When Na2Ti6O13 (C2/m) is measured, the volume is 12.20 Å³/atom (diffraction). With hybrid DFT (HSE06), we obtain for Na2Ti6O13 (C2/m) a volume of 12 Å³/atom.

With DFT (r2SCAN), we obtain for NaYS4 (P4/nbm) a volume of 21 Å³/atom.

Calculations on cubic Li2IrAl (No. 216) with DFT (PBE) yield a volume of 13 Å³/atom.

With DFT (r2SCAN), we obtain for trigonal LaNi5H6 (No. 156) a volume of 9 Å³/atom.

Calculations on Hg2Nb2O7 pyrochlore with DFT (r2SCAN) yield a volume of 13 Å³/atom.

With DFT (r2SCAN), we obtain for hexagonal LuPdAs (No. 186) a volume of 19 Å³/atom.

With r2SCAN+rVV10, we obtain for cubic Ba3AsBr3 (No. 221) a volume of 41 Å³/atom.

Calculations on rhombohedral CsTlH (No. 166) with DFT (r2SCAN) yield a volume of 33 Å³/atom.

With r2SCAN+rVV10, we obtain for tetragonal KNa2Bi3 (No. 123) a volume of 29 Å³/atom.

Calculations on RaPdO2 (Cmcm) with r2SCAN+rVV10 yield a volume of 18 Å³/atom.

With r2SCAN+rVV10, we obtain for Rb2TlBiF6 (Fm-3m) a volume of 22 Å³/atom.

With DFT (r2SCAN), we obtain for tetragonal ScAlGe (No. 129) a volume of 18 Å³/atom.

With DFT (PBEsol), we obtain for monoclinic NaBiTi2O6 (No. 6) a volume of 12 Å³/atom.

Calculations on CsNbMoO6 (Imma) with hybrid DFT (HSE06) yield a volume of 15 Å³/atom.

When TmTl (Pm-3m) is measured, the volume is 24.72 Å³/atom (diffraction). With DFT (r2SCAN), we obtain for TmTl (Pm-3m) a volume of 26 Å³/atom.

Experimentally, ZrSnF6 (P2/c) has a volume of 13.83 Å³/atom (295 K, diffraction). With DFT (r2SCAN), we obtain for rhombohedral ZrSnF6 (No. 148) a volume of 21 Å³/atom.